In the lab, SnO2 (Pbcn) shows a band gap of 3.74 eV (film, optical transmission). An Au-for-Sn substitution in scrutinyite-type tin dioxide (doped with 25% gold) was studied in DFT (PBEsol) (remark: doubtful: the moment doesn't fit the electron count, so bands are partly filled on this k-mesh), where its theoretical largest gap near E_F equals 0.346 eV and its theoretical electronic gap between occupied and empty levels equals 0.000 eV.

The (100) surface of Sc2HfGe2 in P4/mbm (14.2 Å film) was studied in HSE06 hybrid DFT, where its theoretical E_gap equals 0.00 eV.